First-principles data

According to PBEsol, YSn3 in Pm-3m (lattice fixed to that of USn3) has a density of states within about 0.2 eV of the Fermi level of 0.530 states/eV per atom, a mean Fermi velocity of 7.462 10⁵ m/s, a shear modulus (Hill average) of 28.26 GPa, a Young's modulus (Hill average) of 76.54 GPa, an elastic constant C11 of 106.5 GPa and an elastic constant C12 of 77.89 GPa.
At the r²SCAN level, ZnCd3SeTe3 in R3m shows a hole mass (harmonic mean over directions) of 0.209 m_e.
According to PBEsol, MoRu8 in I4/mmm has a density of states within about 0.2 eV of the Fermi level of 1.069 states/eV per atom.
At the MACE-MPA-0+D3(BJ) (machine-learned potential) level, O1-NiO2 (remark: doubtful: it relaxed to a cell whose proportions differ from the given one's by over 8%) shows a volume of 11.1 Å³ per atom.
At the PBEsol level, Co2AgNi5 in P2 (-0.75% biaxial strain in the (001) plane) shows a net moment of 0.77 μB per atom.
According to MS0, WTa3Te8 in P-6m2 has a density of states within about 0.4 eV of the Fermi level of 0.567 states/eV per atom.
At the SevenNet-l3i5 (machine-learned potential) level, SrBaHf2O6 in P4/mmm shows a volume of 14.5 Å³ per atom.
According to PBEsol, corundum-type In2O3 (-3% [1-100] uniaxial strain) has a calculated band gap of 1.10 eV. Experimentally, unstrained In2O3 (rhombohedral (corundum-type), from the matched diffraction card and hexagonal indexing, R-3c) has an optical gap of 3.08 eV (powder, UV-visible absorption).
According to HSE06, Be2Zn5S7 in R3m ((0001)-plane biaxial strain: +1%) has a calculated smallest direct gap of 3.683 eV, a hole mass (harmonic mean over directions) of 0.556 m_e, an energy relative to the unstrained cell of 1.826 meV/atom and a mean in-plane stress, positive in tension of 1.572 GPa.
At the HSE06 level, Zr2C in P-3m1 shows a density of states within about 0.2 eV of the Fermi level of 0.415 states/eV per atom and a mean Fermi velocity of 4.225 10⁵ m/s.
At the PBEsol level, Mn2FeAl3 in P4/mmm (+2% biaxial strain in the (001) plane, other dimensions held) (remark: doubtful) shows an energy relative to the unstrained cell of 10.71 meV/atom.
According to PBEsol, cubic perovskite BaBiO3 (at 4 gigapascals) has a reflectance at 589 nm of 4.060 %, a refractive index at 589 nm of 1.495, an extinction coefficient at 589 nm of 0.090, a refractive index at 193 nm of 2.388 and an extinction coefficient at 193 nm of 1.181.
At the PET-OMAD-S (machine-learned potential) level, ordered Mg0.2Cd0.8Se in I-4 shows a volume of 27.7 Å³ per atom.
At the PBEsol level, Hf2SnGeO8 in Cmmm (on the lattice of Hf2TiGeO8) shows a transverse speed of sound in a polycrystal of 3.492 km/s and an elastic Debye temperature of 521.9 K.
According to MACE-MPA-0 (machine-learned potential), IrCoZn6 in Pmm2 has a shear modulus (Hill average) of 37.61 GPa, a Young's modulus (Hill average) of 102.2 GPa, a Poisson's ratio (Hill average) of 0.359, a longitudinal speed of sound in a polycrystal of 4.168 km/s, a transverse speed of sound in a polycrystal of 1.954 km/s and an elastic Debye temperature of 274.6 K.
According to HSE06, La2GaTe in R-3m (remark: without LO-TO splitting) has a top optical phonon of 163 cm⁻¹.